Computed values

Within DFT (PBEsol), LiPtSb (lithium platinum antimonide) (F4̄3m, No. 216) is found to have a density ρ of 9.42 g/cc and an electronic density of states at the Fermi level N(EF) of 0.46 per eV per atom.
LiCa2YO4 (Fmm2) was studied in r2SCAN meta-GGA, where its density ρ equals 3.78 g/cc and its cohesive energy equals 5.81 eV per atom.
CaTaVO6 (P1) was studied in r2SCAN+rVV10, where its ΔHf equals -3.05 eV per atom.
Within r2SCAN meta-GGA, Sr3Ir4Ge4 (I-43m) is found to have a magnetization M of 0.00 μB per atom.
Within r2SCAN meta-GGA, SrH (P-3m1) is found to have a ΔHf of -0.43 eV per atom.
Within r2SCAN with spin-orbit coupling, GeLu₂Te₄ (Fd3̄m, No. 227) is found to have a r2SCAN spin splitting at the valence band maximum of 0.000 meV, a valence-band-edge Rashba constant calculated with r²SCAN of 0.00 eV Å, a CB-edge spin splitting Δc from r2SCAN of 0.000 meV, an αR (CBM, r2SCAN) of 0.00 eV Å and a r2SCAN VBM valley splitting of 0.000 meV.
Li₄FeSb₂ (lithium iron antimonide) (P4/nmm, No. 129) was studied in r2SCAN meta-GGA, where its max. atomic moment equals 3.13 μ_B, its volume magnetization μ0M equals 0.00 T and its min(E_non-FM) − EFM equals -274 meV per magnetic atom.
Within r2SCAN meta-GGA, NaSrLaF₆ (sodium strontium lanthanum fluoride) (P3, No. 143) is found to have an electronic part of the relative permittivity at the r²SCAN level of 2.34.
NaLuHg₂O₄ (sodium lutetium mercury oxide) (Pmma, No. 51) was studied in r2SCAN meta-GGA, where its mean atomic volume equals 16.4 A^3/atom.
tantalum disulphide (P3m1, No. 156) was studied in r2SCAN+rVV10, where its max. atomic moment equals 0.29 μ_B, its volume magnetization μ0M equals 0.00 T, its absolute DOS spin polarization at EF equals 0.0 % and its min(E_non-FM) − EFM equals -25 meV per magnetic atom.
Within r2SCAN meta-GGA, CaPrCo₂O₆ (calcium praseodymium cobalt oxide) (R32, No. 155) (remark: 4f levels left out) is found to have a calculated Eg of 0.00 eV.
Within HSE06 with spin-orbit coupling, O₅Po₂Rb₂ (P2₁/c, No. 14) is found to have a ΔE_valley (VBM, HSE06) of 0.000 meV.
Within r2SCAN, from the optical spectrum, SrIrN (strontium iridium nitride) (P4/mmm, No. 123) is found to have a free-carrier plasma frequency ωp of 5.94 eV.
Experimentally, MoP2 (Cmc21) has a resistivity of 25.78 μΩ cm (orthorhombic Cmc21, single crystal, 300 K, four-probe resistivity). Within DFT (PBEsol), MoP2 (Cmc21) is found to have a resistivity ρ at 300 K of 41.1 μΩ cm.
KP₈ (potassium phosphide) (P1, No. 1) was studied in r2SCAN+rVV10, where its mean refractive index change per unit pressure equals 139.05 10⁻³ per GPa, its max. stress optical coefficient (SOC) equals 166.62 per TPa, its largest longitudinal-mode acousto-optic figure of merit equals 506.4 10⁻¹⁵ s³/kg and its highest value of the Brillouin figure n⁷p²/(ρv) equals 8758.4 10⁻⁹ m² s/kg.
Within r2SCAN meta-GGA, tantalum monoarsenide (P6̄m2, No. 187) is found to have a density ρ of 12.24 g/cc, an energy relative to competing phases of -54 meV per atom, a cohesive energy of 6.05 eV per atom and an electronic density of states at the Fermi level N(EF) of 0.14 per eV per atom.